DFT results

## BaLaInTe3 (space group Imm2)
HSE06 results
volume: 39.4 Å³/atom

## PtCs2Te2 (space group No. 71)
r²SCAN+rVV10 results
volume: 37.5 Å³/atom

## Ca2CoMnO6 (space group R-3)
r²SCANh results
volume: 10.1 Å³/atom

## ordered Mg0.25Cd0.75 (space group No. 44)
r2SCAN results
volume: 21.2 Å³/atom
lab value: Mg0.25Cd0.75 (P63/mmc): volume = 21.22 Å³/atom (diffraction)